{"formula": "Hf6GaSb2", "sg": "P-62m", "case": "Pb_Sb center, 1 out of 6", "xc": "r2SCAN", "cell length a [Å]": 7.543, "lattice parameter c [Å]": 3.872, "⟨d_NN⟩ (dopant site, 9-fold coordination) [Å]": 2.997, "change in average atomic volume [%]": 0.484}
{"formula": "Zr2VCN2", "sg": "P3m1", "case": "Fe_V center, 1 out of 4", "xc": "PBEsol", "cell length a [Å]": 3.181, "lattice parameter c [Å]": 7.509, "⟨d_NN⟩ (dopant site, 6-fold coordination) [Å]": 2.183, "change in average atomic volume [%]": 0.754}
{"formula": "SnGe12Si", "sg": "R3m", "xc": "r2SCAN", "cell length a [Å]": 4.047, "lattice parameter c [Å]": 69.44}
{"formula": "Fe3Co", "sg": "P4/nmm", "xc": "r2SCAN", "cell length a [Å]": 2.833, "lattice parameter c [Å]": 11.49}
{"formula": "Ta11Nb", "sg": "Cmmm", "case": "Pb_Ta center (site 2 of 5), Pb doping level: 3.03%", "xc": "r2SCAN", "cell length a [Å]": 4.688, "unit cell dimension b [Å]": 14.05, "lattice parameter c [Å]": 6.633, "⟨d_NN⟩ (dopant site, 8-fold coordination) [Å]": 2.997, "change in average atomic volume [%]": 0.848}
{"formula": "Be6NiZn", "sg": "R-3m", "case": "Fe_Be center (next to 10 Be, 1 Ni and 3 Zn), 1 out of 24", "xc": "r2SCAN", "cell length a [Å]": 3.698, "lattice parameter c [Å]": 18.27, "⟨d_NN⟩ (dopant site, 14-fold coordination) [Å]": 2.454, "change in average atomic volume [%]": 1.629}
{"formula": "ZrPS", "sg": "P4/nmm", "xc": "r2SCAN", "cell length a [Å]": 3.609, "lattice parameter c [Å]": 7.842, "crystal density [g/cm^3]": 5.014, "nearest-neighbor distance averaged over all atoms [Å]": 2.656, "closest atom–atom distance [Å]": 2.552}
{"formula": "CsAcS2", "sg": "R-3m", "case": "P_S center, 1 out of 14", "xc": "r2SCAN", "cell length a [Å]": 4.500, "lattice parameter c [Å]": 24.31, "⟨d_NN⟩ (dopant site, 3-fold coordination) [Å]": 3.109, "change in average atomic volume [%]": 0.673}
{"formula": "β-ZrSi", "sg": "Cmcm", "case": "Zn substituting for Si, 1 in 12", "xc": "r2SCAN", "cell length a [Å]": 3.770, "unit cell dimension b [Å]": 9.989, "lattice parameter c [Å]": 3.766, "⟨d_NN⟩ (dopant site, 9-fold coordination) [Å]": 2.740, "change in average atomic volume [%]": 0.627}
{"formula": "Zn7SSe6", "sg": "Imm2", "xc": "r2SCAN", "cell length a [Å]": 3.978, "unit cell dimension b [Å]": 27.86, "lattice parameter c [Å]": 5.622}
{"formula": "Sr2N2Cl", "sg": "C2/c", "xc": "r2SCAN", "cell length a [Å]": 14.65, "unit cell dimension b [Å]": 4.105, "lattice parameter c [Å]": 6.782, "crystal density [g/cm^3]": 3.979, "nearest-neighbor distance averaged over all atoms [Å]": 2.086, "lattice parameter β (conventional cell) [deg]": 102.4}
{"formula": "ilmenite zinc tin trioxide", "xc": "r2SCAN", "cell length a [Å]": 5.310, "lattice parameter c [Å]": 14.07, "crystal density [g/cm^3]": 6.727, "nearest-neighbor distance averaged over all atoms [Å]": 2.035, "closest atom–atom distance [Å]": 2.032, "experiment": "a = 5.284, c = 14.091 Å (powder, X-ray diffraction)"}